DFT results

At the DFT-HSE06 level, Br$_3$F [No. 8] shows a theoretical minimum direct band gap of 3.03 eV.
According to DFT-r2SCAN, CuLa$_2$CsSe$_4$ [No. 63] has a net spin moment of 0.00 μB per atom.
At the optB86b-vdW level, mercurous bromide (HgBr) [No. 166] shows a net spin moment of 0.00 μB per atom.
At the DFT-r2SCAN level, shandite-type Pb$_2$Pd$_3$S$_2$ shows a formation energy of -0.48 eV per atom.
At the r2SCAN+rVV10, averaged at 300 K level, ordered MnSe$_{0.8}$S$_{0.2}$ [No. 166] shows a mean hole effective mass m$_h$* of 0.41 m0.
At the vdW-DF-cx level, Ge$_2$Br [No. 164] shows a calculated density of 4.52 g/cm3 and a formation energy ΔE$_{cp}$ relative to the most competing phases of 59 meV/atom.
According to DFT-r2SCAN, IrPa$_3$ [No. 121] (NM calculation) has a formation energy of -0.45 eV per atom.
At the the free ion's multiplets level, YbNiH3 [Pm-3m] shows a theoretical free-ion effective moment per f ion at room temperature of 0.00 μ_B.
At the r2SCAN with spin-orbit coupling level, Bi$_3$Te$_2$Cl$_5$ [No. 143] shows a r²SCAN spin-splitting energy ΔE at the VBM of 70 meV, a r2SCAN spin splitting at the conduction band minimum of 9 meV, a r2SCAN Rashba coefficient α$_R$ at the CBM of 0.31 eV Å, a uniaxial spin fraction at the CB edge (r2SCAN) of 50 % and an overall single-axis fraction of the CBM spin texture (r2SCAN) of 50 %.
At the r2SCAN+rVV10 level, Hg$_3$Rb$_2$Se$_4$ [No. 8] shows a VB1–VB2 splitting at the VBM of 0.37 eV, a minimum CB to CB+1 separation ΔE$_{min}$ around the CBM of 0.87 eV and a smallest separation ΔE$_{min}$ to the next band for near-edge hole states of 0.27 eV.
At the DFT-PBEsol level, Pt$_4$PuGe$_{12}$ [No. 204] shows a calculated density of 9.94 g/cm3 and an electronic density of states at the Fermi level N(E$_F$) of 0.77 per eV per atom.
According to r2SCAN+D4, antimony sulfochloride (SbSCl) [No. 12] has a net spin moment of 0.00 μB per atom.
According to DFT-r2SCAN, AgGeTaO$_5$ [No. 15] has a formation energy of -2.07 eV per atom.
At the DFT-r2SCAN level, AlCN$_2$F [No. 47] shows a net spin moment of 0.00 μB per atom.
At the DFT-r2SCAN level, GaSr$_3$N$_3$ [No. 176] shows an average LTC at room temperature excluding isotope scattering, from r2SCAN Boltzmann transport calculations of 5.22 W/m·K and a τ$_{4ph}$⁻¹/τ$_{tot}$⁻¹ for heat-carrying modes (r2SCAN-BTE, T = 300 K) of 5 %.
According to DFT-r2SCAN, Cu3NbPdTe4 [P-43m] has a V/N of 24.7 Å3/atom.
At the DFT-r2SCAN level, double perovskite MgBa$_2$TeO$_6$ shows a m$_h$* along the heaviest direction of 2.12 m0, a VB1–VB2 splitting at the VBM of 0.00 eV, a smallest direct gap between the first and second conduction bands near the band edge of 2.77 eV, a smallest separation ΔE$_{min}$ to the next band for near-edge hole states of 0.00 eV, an energy of the lowest opposite-spin conduction state above the conduction band minimum of 0.00 eV and an energy separation between the VBM and the opposite-spin valence band edge of 0.00 eV.
According to DFT-r2SCAN, WSc$_2$N$_4$ [No. 227] has a V/N of 12.2 Å3/atom.
At the DFT-r2SCAN level, Y2HgH2 [I4/mmm] shows a net spin moment of 0.00 μB per atom.
At the r2SCAN with spin-orbit coupling level, chalcopyrite copper gallium diselenide shows a r²SCAN valence-band split-off gap Δ$_{so}$ of 0.141 eV, a r²SCAN spin-splitting energy ΔE at the VBM of 3 meV, a r2SCAN Rashba coefficient α$_R$ at the valence band maximum of 0.15 eV Å, a single-axis spin fraction at the valence band edge in r²SCAN of 50 % and an overall weight of one spin axis in the VB-edge spin texture with the r2SCAN meta-GGA of 50 %.
At the DFT-HSE06 level, Cu$_2$BaO$_2$ [No. 141] shows a net spin moment of 0.00 μB per atom.
According to DFT-HSE06, SnKSb [No. 186] has a theoretical minimum direct band gap of 0.71 eV, a calculated density of 4.19 g/cm3 and a formation energy ΔE$_{cp}$ relative to the most competing phases of -38 meV/atom.
According to DFT-r2SCAN, CdMgLi [No. 62] has a formation energy of -0.17 eV per atom.
According to r2SCAN+rVV10, Li3BiS3 [Pmn21] has a m$_e$* of 0.31 m0.
At the DFT-r2SCAN level, Ta$_3$ScO$_6$ [No. 182] shows a low-frequency dielectric constant of 14.7.
At the DFT-PBE level, Ba2W3P3 [P-6m2] shows a formation energy of -0.62 eV per atom.
According to DFT-r2SCAN, Sc$_2$LuLaO$_6$ [No. 26] has a bulk modulus B of 172 GPa.
According to DFT-r2SCAN, germanium difluoride (GeF$_2$) [No. 92] has a V/N of 16.4 Å3/atom. Measurements on GeF2 (P212121) find a volume of 16.73 Å³/atom (diffraction).
According to r2SCAN with independent particles and HSE06's gap, where absorption reaches 1 per μm, TcSr$_2$LiO$_6$ [No. 87] has an E(α = 1 μm⁻¹) of 2.62 eV.
At the Boltzmann equation in r2SCAN level, monoclinic barium carbonate (temperature: 300) shows a r2SCAN direction-averaged lattice thermal conductivity κ$_L$ at room temperature of 1.87 W/m·K, a lowest principal lattice thermal conductivity at room temperature from the phonon Boltzmann equation with r2SCAN force constants of 1.33 W/m·K, a ratio of largest to smallest principal lattice thermal conductivity at room temperature from the phonon Boltzmann equation at the r²SCAN level of 1.66, a r2SCAN BTE mode-averaged phonon linewidth normalized by frequency at room temperature of 7.4 % and a fraction of the phonon thermal conductivity carried by interband tunneling at room temperature (r2SCAN BTE) of 11 %. In the lab, BaCO3 (Pnma) shows a thermal conductivity of 2.3 W/(m K) (polycrystal, 99% dense, 308 K, steady state).
According to DFT-r2SCAN, AgPbSI [P3m1] has a net spin moment of 0.00 μB per atom.
According to DFT-r2SCAN, ZnCuPd [No. 65] has a formation energy ΔE$_{cp}$ relative to the most competing phases of 47 meV/atom and an electronic density of states at the Fermi level N(E$_F$) of 0.25 per eV per atom.